compound & space group & system & method & computed minimum direct band gap [eV] & experiment \\
\hline
ZrTiO4 & I-4m2 & (100) surface, 3.9 Å film & HSE06 & 5.621 & bulk ZrTiO4 (alloy, Pbcn): band gap 3.65 eV (diffuse reflectance at room temperature) \\
LaYO3 & R32 & (10-10) surface, 5.2 Å film & WC & 2.574 & - \\
ordered Ga₀.₅Al₀.₅As & No. 160 & (112̄0)-oriented surface, 6.0-Å-thick slab & HSE06 & 1.082 & - \\
HfSiC₂ & No. 156 & - & PBEsol & 0.883 & - \\
boron oxide & No. 167 & - & LDA & 4.768 & - \\
beta-cristobalite silica & No. 122 & (110)-oriented surface, 8.9-Å-thick slab & PBE+D4 & 4.425 & bulk SiO2 (P42/mnm): optical gap 8.75 eV (single crystal, 290 K, optical absorption threshold) \\
ordered Bi₂Se₀.₅Te₂.₅ & No. 10 & 2D form, number of layers: 2 & PBE+D3(BJ) & 0.555 & - \\
chalcopyrite copper indium sulfide & No. 122 & (110)-oriented surface, 7.8-Å-thick slab & HSE03 & 1.553 & bulk CuInS2 (chalcopyrite, I-42d): band gap 1.55 eV (single crystal, optical absorption) \\
RhLiRb₂Cl₆ & No. 164 & (101̄0)-oriented surface, 17.9-Å-thick slab & PBE0@PBE & 4.133 & - \\
ordered SnS₁.₅Se₀.₅ & No. 26 & - & PBE0@PBE & 2.260 & - \\
HfZrO4 & Pmmn & (010) surface, 7.2 Å film & HSE06@PBE & 5.524 & - \\
AlGaIn₂N₄ & No. 8 & (010)-oriented surface, 8.4-Å-thick slab & BLYP & 0.933 & - \\
scandium oxide & No. 164 & (0001)-oriented surface, 5.5-Å-thick slab & PBE & 3.977 & bulk Sc2O3 (Ia-3): band gap 6.3 eV \\
GaAlO3 & R-3 & (0001) surface, 4.4 Å film & HSE06@PBE & 4.561 & GaAlO3 (alloy, R-3c): band gap 6.45 eV (film, XPS energy-loss onset) \\
AuK₃Ge₄ & No. 59 & (100)-oriented surface, 13.1-Å-thick slab & r2SCAN & 0.692 & - \\
cubic cadmium selenide & No. 216 & (110)-oriented surface, 10.9-Å-thick slab & LDA & 1.321 & bulk CdSe (zinc blende, F-43m): band gap 1.71 eV \\